First-principles data

With DFT-r2SCAN, we obtain for the Nb3As2P(010) surface in Imm2 (film thickness 15.2 Å) an average nearest-neighbor distance of 2.542 angstrom, a z_max − z_min of the slab's atomic positions of 13.90 angstrom and a minimum distance between any two atoms of 2.408 angstrom.

With DFT-r2SCAN, we obtain for a neutral S interstitial in Zn7S5Te2 in Cm (28-atom cell, from the pure elements) an E_form of 1.86 eV.

Calculations on a Mn-on-Mg substitution (Mn_{Mg}) in anti-bixbyite trimagnesium dinitride (on 1 of 24 sublattice sites) with DFT (LDA) (remark: doubtful: it includes the strain energy of another functional's geometry) yield a substitution energy E_sub of 2.37 eV.

With DFT-r2SCAN, we obtain for a neutral Ca interstitial in CaMgCu in P31m (27-atom cell, from the pure elements) (remark: doubtful: a label or description may not fit the structure that was computed) an E_form of 2.32 eV.

With r2SCAN+SOC, we obtain for CaRh2Ge2 in I4/mmm a density of states N(E) averaged over approximately EF ± 0.4 eV of 0.331 states/eV per atom.

With HSE03, we obtain for a sheet of VSn3SSe7 in Cm (2 layers) a largest single-site spin moment (m_max) of 1.414 μB.

With DFT-r2SCAN, we obtain for Hf3TiMo2C4N2 in C2 a cell volume per atom of 11.2 Å3/atom.

Calculations on ScTiHf2Pd12 in I4/mmm with DFT-PBEsol yield a cell volume per atom of 15.1 Å3/atom.

With DFT-PBEsol, we obtain for the Mo2Ru3Ni(11-20) surface in P-6m2 (film thickness 8.2 Å) an average nearest-neighbor distance of 2.511 angstrom, a z_max − z_min of the slab's atomic positions of 6.755 angstrom and a minimum distance between any two atoms of 2.343 angstrom.

With HSE06+D3(BJ), we obtain for ordered W0.8Mo0.2S2 in R3m a computed widest band gap in the vicinity of the Fermi level of 1.240 eV and a computed HOMO-LUMO energy gap ΔEHL of 1.240 eV.

With GAM, we obtain for Mg14InSn in P4/mmm a density of states N(E) averaged over approximately EF ± 0.4 eV of 0.408 states/eV per atom.

Calculations on the (100) surface of Na2CdTiO4 in I-4 (7.6 Å film) with DFT (LDA) yield an IP of 6.01 eV.

Calculations on neutral antisite Se on the Tl sublattice (Se_{Tl}) in TlCuSe in P4/nmm (24 atoms/cell) with DFT-HSE06 yield a computed widest band gap in the vicinity of the Fermi level of 0.866 eV and a computed HOMO-LUMO energy gap ΔEHL of 0.000 eV. As measured, TlCuSe (P4/nmm) has a band gap of 0.56 eV (polycrystal, doped, Arrhenius fit of Hall carrier density).

Calculations on ordered Sr3In0.5Al0.5 in I4/mmm with DFT-PBEsol yield a lowest zone-center optical phonon frequency (negative if imaginary) of 52.32 1/cm.

Calculations on a Ga-on-As substitution (Ga_{As}) (8-fold site) in V3As2 in P4/m (on 1 of 16 sublattice sites) with r2SCAN+rVV10 (remark: doubtful: it includes the strain energy of another functional's geometry) yield a substitution energy E_sub of 1.22 eV.

Calculations on Ni substituting for Cu in K2CuP in Cmcm (1 in 8) with PET-OMat-S (machine-learned potential) yield a substitution energy E_sub of 0.43 eV.

With DFT (LDA), we obtain for Nb4GeC2Sb in P-6m2 (remark: doubtful: it includes the strain energy of another functional's geometry) a formation energy from the elements of -0.56 eV/atom.

With DFT-PBEsol, we obtain for a Br-on-C substitution (Br_{C}) in Ti2GaC MAX phase in P63/mmc (on 1 of 8 sublattice sites) (remark: doubtful) a substitution energy E_sub of 3.33 eV.

With DFT-r2SCAN, we obtain for a neutral As vacancy (V_{As}) (site 2 of 2) in Sc8GeAs5 in I-4 (28 atoms/cell) a density of states N(E) averaged over approximately EF ± 0.4 eV of 0.942 states/eV per atom.

With DFT-HSE06, we obtain for neutral antisite Au on the Y sublattice (Au_{Y}) in YAu6Al in C2/m (32 atoms/cell) a density of states N(E) averaged over approximately EF ± 0.4 eV of 0.269 states/eV per atom.

With DFT (LDA), we obtain for the RhPd3As8(0001) surface in R-3 (film thickness 3.5 Å) an electron work function of 5.03 eV.

Calculations on Zr4C2SO in C2/m with SevenNet-l3i5 (machine-learned potential) yield a cell volume per atom of 14.3 Å3/atom.

Calculations on a two-dimensional crystal of MoVTe4 in Cm (1L nanosheet) with HISS+SOC yield a computed Eg of 0.00 eV.

With DFT-PBEsol, we obtain for a neutral Ge-on-Ti antisite (4-fold site) in Ti3Ge2 in P4/mbm (30-atom cell, Ge-rich) an E_form of 0.45 eV.